Mg₂P₂Se₆ [P3̄1m, No. 162] by HSE06 => calculated Eg (direct) 2.78 eV
Sr₂ScSbO₆ [Fm3̄m, No. 225] by HSE06 => calculated Eg (direct) 5.91 eV
HgGaF₄ [P1̄, No. 2] by HSE06 => calculated Eg (direct) 3.92 eV, calculated fundamental gap including spin–orbit effects 3.55 eV
LaPaO₄ [R3̄m, No. 166] by r2SCAN => calculated Eg (direct) 3.86 eV
cesium auride (CsAu) [Pm3̄m, No. 221] by HSE06 => calculated Eg (direct) 1.63 eV
Ca₂YAgSe₄ [Cmmm, No. 65] by HSE06 => calculated Eg (direct) 2.94 eV
Ga₄P₃SCl [Pnma, No. 62] by HSE06 => calculated Eg (direct) 2.56 eV
Au₂Se [P4/nmm, No. 129] by HSE06 => calculated Eg (direct) 1.11 eV
Li₂TcCl₆ [P3̄1m, No. 162] by r2SCANh => calculated Eg (direct) 2.65 eV, mass density 2.92 g/cm^3
Li₂(NO₂)(NO₃) [C2, No. 5] by HSE06 => calculated Eg (direct) 4.31 eV
SBr₃Cl [Pc, No. 7] by rev-vdW-DF2 => calculated Eg (direct) 1.63 eV
AgAlTe2 [I-42d] by HSE06 => calculated Eg (direct) 2.07 eV, calculated fundamental gap including spin–orbit effects 1.87 eV; vs expt.: band gap 2.27 eV (chalcopyrite, 300 K), band gap 2.27 eV (300 K, room-temperature measurement quoted from Tell et al.)
perovskite potassium magnesium hydride by HSE06 => calculated Eg (direct) 5.85 eV
CdMnSe₂ [P4̄m2, No. 115] by HSE06 => calculated Eg (direct) 2.43 eV
thorium diselenide (ThSe₂) [P4/n, No. 85] by HSE06 => calculated Eg (direct) 1.78 eV
Rb₂HgF₄ [I4/mmm, No. 139] by HSE06 => calculated Eg (direct) 5.26 eV
AgSb₂Se₃Cl [P1̄, No. 2] by r2SCAN+rVV10 => calculated Eg (direct) 0.94 eV
HgAlF4 [P-1] by HSE06 => calculated Eg (direct) 4.31 eV
Na₂SnTeO₆ [R3̄, No. 148] by HSE06 => calculated Eg (direct) 2.86 eV, mass density 5.61 g/cm^3, E_hull (compound itself excluded from the hull) 72 meV/atom
KLiZnTe₂ [I4̄m2, No. 119] by r2SCAN => calculated Eg (direct) 2.11 eV
germanium dioxide (GeO₂) [I4₁/amd, No. 141] by HSE06 => calculated Eg (direct) 5.16 eV; vs expt.: GeO2 (rutile, P42/mnm): optical gap 5.35 eV (direct-allowed transition)
BaBi₂MgO₆ [R3, No. 146] by HSE06 => calculated Eg (direct) 3.30 eV, mass density 7.88 g/cm^3, E_hull (compound itself excluded from the hull) 32 meV/atom
coesite (silica) by HSE06 => calculated Eg (direct) 7.90 eV; vs expt.: SiO2 (P42/mnm): optical gap 8.75 eV (single crystal, 290 K, optical absorption threshold)
Ba₄O₃Cl₂ [P6̄2m, No. 189] by HSE06 => calculated Eg (direct) 2.91 eV